DFT results

1. Zr2Pt3S2Se8 (P-3m1), +1.2% axial strain in the [11-20] direction: optB88-vdW density of states within about 0.4 eV of the Fermi level 0.188 states/eV per atom
2. ZnTe, +3% biaxial (001) strain at constant perpendicular cell length: bond-order (force field) (remark: without LO-TO splitting) top optical phonon 226 cm-1; vs lab value: unstrained ZnTe (zinc blende, F-43m): highest zone-centre phonon 177 cm⁻¹ (single crystal, 300 K, off-resonance Raman)
3. Sn2CSi (R3m): DFT (PBEsol) energy of formation 0.55 eV/atom
4. Pt2Pd3Ge2V3 (P3m1): MS2 theoretical band gap 0.00 eV
5. nickeline (NiAs) (P6_3/mmc), P63/mmc before relaxation: DFT (PBE) volume 14.5 Å³/atom; vs lab value: volume 14.07 Å³/atom (diffraction)
6. Sr2PbZrO6 (Fm-3m): MACE-MPA-0 (machine-learned potential) volume 15.2 Å³/atom
7. ordered Hf0.25Zr0.75O2 (Cmmm), at the lattice parameters of HfSn3O8: HSE06@PBE theoretical band gap 5.75 eV
8. AlBAsSb (R3m): PET-OMat-S (machine-learned potential) volume 20.0 Å³/atom
9. HgZnSSe (P3m1): vdW-DF2 lowest optical phonon at the zone centre (negative if imaginary) 27.93 cm⁻¹
10. TiTaNbC3 (P-3m1), P-3m1 configuration, 33% heteroatomic pairs: optB88-vdW density of states within about 0.4 eV of the Fermi level 0.323 states/eV per atom
11. W2In2PC (Amm2): DFT-LDA energy of formation 0.20 eV/atom
12. NaFeO2 (C2/m), -2% biaxial strain in the (001) plane: PBEsol+U largest spin moment on one atom 4.124 μB; vs lab value: unstrained NaFeO2 (β, Pna21): ordered moment 4.2 μB (for Fe, 290 K)
13. bcc Co: DFT (PBE) density of states within about 0.2 eV of the Fermi level 1.490 states/eV per atom, mean Fermi velocity 3.249 10⁵ m/s, spin polarisation near the Fermi level -80.08 %, largest spin moment on one atom 1.829 μB; vs lab value: Co (Im-3m): ordered moment 1.7 μB (film, for Co)
14. trigonal Te, +2.4% axial strain along [1-100] at fixed cross-section: DFT (PBE) theoretical smallest direct gap 0.243 eV; vs lab value: unstrained Te (P3221): band gap 0.33 eV
15. AuMnSi (F-43m): r2SCAN meta-GGA lowest optical phonon at the zone centre (negative if imaginary) 197.5 cm⁻¹
16. α-quartz SiO2: PBE+D3 theoretical band gap 5.83 eV; vs lab value: band gap 9.0 eV (quartz, approximate)
17. In3Ga2AlP6 (Cm), +2% axial strain in the [100] direction: r²SCAN+D3(BJ) theoretical band gap 1.30 eV
18. SnSSe, ultrathin sheet, uniaxial strain ε_yy = +1.5%, y in-plane and ⊥ shortest lattice vector: HSE06@PBE theoretical smallest direct gap 1.618 eV
19. Hf2ZrTiO8 (R3m), at 4 GPa: r2SCAN meta-GGA volume 10.3 Å³/atom
20. In2AlGaP2As2 (Fmm2): DFT (PBEsol) lattice constant a 8.114 Å, lattice constant b 8.165 Å, lattice constant c 11.58 Å, density 4.661 g/cm³, mean distance to the nearest neighbour 2.449 Å
21. Cd3Be2S5 (R3m): mBJ hole mass (harmonic mean over directions) 0.692 m_e
22. Sr2Hg4CdIn (R-3m), -0.8% uniaxial strain along [1-100]: DFT (PBEsol) volume 25.3 Å³/atom
23. TaTiS2Se2 (P-6m2): DFT (PBE) density of states within about 0.2 eV of the Fermi level 0.481 states/eV per atom
24. HfSi2O6 (C222), at 12 GPa: PET-OMat-S (machine-learned potential) volume 15.0 Å³/atom
25. HfSSe (R3m): PET-MAD-S 1.6 (machine-learned potential) volume 24.5 Å³/atom
26. Cu2NiSn (Fm-3m): DFT (PBE) density of states within about 0.2 eV of the Fermi level 0.447 states/eV per atom, mean Fermi velocity 7.242 10⁵ m/s
27. NbAg (P4/mmm), at the lattice parameters of NbRu: DFT (PBEsol) (remark: doubtful) mean Fermi velocity 3.755 10⁵ m/s
28. PtNiGe2 (P21/m), -1.5% biaxial strain in the (001) plane: DFT (PBEsol) volume 14.5 Å³/atom
29. Fe2CoPt (Amm2), +1.5% axial strain in the [001] direction: DFT (PBE) density of states within about 0.4 eV of the Fermi level 1.006 states/eV per atom, spin polarisation near the Fermi level -53.78 %, largest spin moment on one atom 2.851 μB, energy relative to the unstrained cell 0.669 meV/atom, uniaxial stress, positive in tension 0.831 GPa
30. ordered Hf0.25Ti0.75N (R-3m): SCAN theoretical band gap 0.00 eV
31. PdNi4 (R-3m), non-spin-polarized: DFT (PBE) density of states within about 0.2 eV of the Fermi level 2.783 states/eV per atom
32. In2GaAlS6 (R3): HSE06@PBE theoretical smallest direct gap 2.149 eV